First-principles data

| Formula | Symmetry | System | Functional | Computed bandgap energy [eV] | experimental value |
|---|---|---|---|---|---|
| calcium ruthenium trioxide | I4/mcm | - | r2SCAN | 0.00 | CaRuO3 (Pnma): band gap 0 eV (a metal, no gap) |
| ordered In0.5Al1.5O3 | Cm | in the InGa3O6 lattice | PBE | 1.95 | - |